Simulation summary

[rev-vdW-DF2] SnZr2WS8 [P3m1]: V/N = 21.2 Å³ per atom
[PBEsol] BeGeCTe [I212121], +3% biaxial strain in the (010) plane: V/N = 17.0 Å³ per atom
[PET-OMat-S (machine-learned potential)] LiFePO4 [R-3], +1.5% biaxial strain in the (0001) plane (remark: not the ground state): strain energy Es = 2.936 meV per atom, half-trace of the in-plane stress tensor (compression negative) = 2.591 GPa
[LDA] K [Im-3m]: V/N = 64.0 Å³ per atom [measured: volume = 72.23 Å³/atom (78 K, diffraction)]